DFT results

Crystal	Symmetry	Case	expt.	Method	Volume [Å^3/atom]
Ba2AgTeO6	I4/m	-	-	DFT-r2SCAN	14.7
Re₂Ta₄GeB	No. 123	-	-	DFT-r2SCAN	15.4
Ir₂LaLiH₆	No. 225	-	-	DFT-r2SCAN	9.8
B2 NiMn	No. 221	-	volume = 13.23 Å³/atom (diffraction)	DFT-r2SCAN	12.5
NaLiBe2N2	I4/mcm	-	-	r2SCAN+rVV10	9.6
Sr₃I₂Cl₄	No. 164	-	-	r2SCAN+rVV10	33.9
CeKCs₂Cl₆	No. 225	-	-	DFT-r2SCAN	37.2
KGaS₂ (potassium thiogallate)	No. 5	spin-unpolarized	-	DFT-PBE	26.7
TaTlRb₂S₄	No. 40	-	-	r2SCAN+rVV10	30.4
FeLiRb₂F₆	No. 123	-	FeLiRb2F6 (R-3m): volume = 14.37 Å³/atom (diffraction)	DFT-HSE06	15.2
PbF₂ (lead fluoride)	No. 186	-	PbF2 (Fm-3m): volume = 17.46 Å³/atom (diffraction)	r2SCANh	16.7
SnInZnN₃	No. 8	-	-	r2SCANh	14.1
Ba2CdH6	Fm-3m	-	-	DFT-HSE06	15.1
ReW₃B₄	No. 44	spin-unpolarized	-	DFT-r2SCAN	10.2
LaAs₂ (lanthanum diarsenide)	No. 2	-	LaAs2 (Cc): volume = 24.90 Å³/atom (295 K, diffraction)	DFT-r2SCAN	25.5
Hg₃Li₂S₄	No. 12	-	-	r2SCAN+rVV10	20.7